First-principles data

Compound; Space group; Theory; Remark; Result; measured
TaBa3NaS6; R-3c; DFT-HSE06; -; theoretical band gap 2.19 eV; -
Ga3Zn5Ca2; Ibam; DFT-r2SCAN; -; resistivity times mean free path along worst axis 14.7 ×10⁻¹⁶ Ω m²; -
Al4CuPdBa2; Amm2; DFT-r2SCAN; -; "colour CIELAB (L*) 72; colour CIELAB (a*) 2; colour CIELAB (b*) 0.00; colour CIELAB (C*) 2"; -
Al2Ir2Fe2MnTi; C2; DFT-r2SCAN; -; "nearest neighbours (Fe–Al) 2.56 Å; nearest neighbours (Mn–Fe) 2.56 Å; nearest neighbours (Ti–Ir) 2.58 Å"; -
AcCs3Sb2Te6; C2/m; r²SCAN+rVV10; -; "field gradient Vzz (Ac) 10.7 ×10²¹ V/m²; field gradient's asymmetry (Ac) 0.16; field gradient Vzz (Sb) -1.78 ×10²¹ V/m²; field gradient's asymmetry (Sb) 0.01; quadrupole coupling size (Sb) 23.4 MHz; highest NQR line (Sb) 7.02 MHz"; -
Sn4PtPdLa2; Pm; DFT-r2SCAN; -; "electrons per atom (filled shells, La 5d) 2.1; band centre from the Fermi level (filled shells, La 5d) -2.29 eV; electrons per atom (filled shells, La 4f) 0.2; band centre from the Fermi level (filled shells, La 4f) -1.53 eV; electrons per atom (filled shells, Pd 4d) 9.3; band centre from the Fermi level (filled shells, Pd 4d) -3.60 eV"; -
GeSi2O6; C2/c; DFT-r2SCAN; -; "shear modulus 25.4 GPa; Young's modulus 56.9 GPa; Poisson ratio 0.12; density 2.97 g/cm³; hydrostatic bulk modulus 22.0 GPa; universal anisotropy index 2.4"; -
Co2LiTeO6; P1; r²SCAN+U shifted to the HSE06 gap; -; "refractive index at long wavelengths 2.22; electronic permittivity 4.94; refractive index at 589 nm 2.64; birefringence at long wavelengths 0.267; birefringence at 589 nm 0.699; onset of direct absorption at 1 per μm 2.25 eV"; -
IrCaGe2; Immm; DFT-r2SCAN; -; "electrons per atom (filled shells, Ir 5d) 8.2; band centre from the Fermi level (filled shells, Ir 5d) -2.80 eV; electrons per atom (filled shells, Ge 4s) 1.5; band centre from the Fermi level (filled shells, Ge 4s) -8.61 eV; electrons per atom (filled shells, Ge 4p) 3.0; band centre from the Fermi level (filled shells, Ge 4p) -3.10 eV"; -
EuYb2SbBr3; P4/mmm; r²SCAN+rVV10; -; "quadrupole coupling size (Sb) 53.7 MHz; highest NQR line (Sb) 16.1 MHz"; -
PaIn2Hg2I6; C2/m; r²SCAN+rVV10; -; "energy above hull 97 meV/atom; cohesive energy 2.66 eV/atom; density 5.76 g/cm³; formation energy with spin-orbit coupling -0.597 eV/atom"; -
Zn8AgSc3; P3m1; DFT-r2SCAN; -; "electrons per atom (filled shells, Sc 3d) 2.2; band centre from the Fermi level (filled shells, Sc 3d) -1.69 eV; electrons per atom (filled shells, Ag 4d) 9.8; band centre from the Fermi level (filled shells, Ag 4d) -5.18 eV; electrons per atom (filled shells, Zn 3d) 10; band centre from the Fermi level (filled shells, Zn 3d) -7.64 eV"; -
monoclinic NdPO4; -; DFT-r2SCAN; 4f levels left out; "gap slope with pressure 33.0 meV/GPa; theoretical gap slope with log volume -4.10 eV; theoretical least direct gap slope with log volume -4.69 eV; hydrostatic bulk modulus 124 GPa"; bulk modulus = 127 GPa (polycrystal)
AlZnAg2; P4/mmm; DFT-r2SCAN; -; "shear modulus 31.9 GPa; Young's modulus 87.4 GPa; Poisson ratio 0.37; density 8.13 g/cm³; hydrostatic bulk modulus 112 GPa; universal anisotropy index 9.5"; -
Be22Mo; Fd-3m; DFT-r2SCAN; -; "permittivity at 633 nm (ε1) 4.2; permittivity at 633 nm (ε2) 33"; -
Ir3S8; R-3; DFT-r2SCAN; -; "elastic constant (C11) 252 GPa; elastic constant (C12) 73.8 GPa; elastic constant (C13) 66.9 GPa; elastic constant (C33) 207 GPa; elastic constant (C44) 102 GPa; elastic constant (C14) 24.3 GPa"; -
SnCrSe3; R-3; DFT-r2SCAN; -; volume 23.8 Å³ per atom; -
Fe2TiZr; P4/mmm; DFT-r2SCAN; -; states at the Fermi level 0.81 per eV per atom; -
Y5Si3; P63/mcm; DFT-r2SCAN; -; states at the Fermi level 0.51 per eV per atom; -
AuAg8Pt2; C2/m; DFT-r2SCAN; -; "interband ε2 (3 eV) 7.6; interband ε2 (5 eV) 4.5"; -
C7H16AgN3O4; P-1; r²SCAN+rVV10 shifted to the HSE06 gap; -; "refractive index at 589 nm (at 24° from b) 1.64; refractive index at 589 nm (at 40° from a) 1.72; refractive index at 589 nm (at 48° from c) 1.74"; -
CeCo2Si2; I4/mmm; DFT-r2SCAN; -; "plasma frequency 3.41 eV; rms Fermi velocity 2.65 ×10⁵ m/s; resistivity times mean free path 14.0 ×10⁻¹⁶ Ω m²; lowest plasma frequency 3.28 eV; highest plasma frequency 3.64 eV; resistivity times mean free path along best axis 12.3 ×10⁻¹⁶ Ω m²"; -
InAuHf6; Pm-3; DFT-r2SCAN; -; bulk modulus 121 GPa; -
Ca2SiB2O7; P-421m; DFT-r2SCAN; -; "electrons per atom (filled shells, Si 3p) 0.9; band centre from the valence band top (filled shells, Si 3p) -4.86 eV; electrons per atom (filled shells, B 2p) 1.0; band centre from the valence band top (filled shells, B 2p) -5.02 eV; electrons per atom (filled shells, O 2p) 5.1; band centre from the valence band top (filled shells, O 2p) -2.71 eV"; -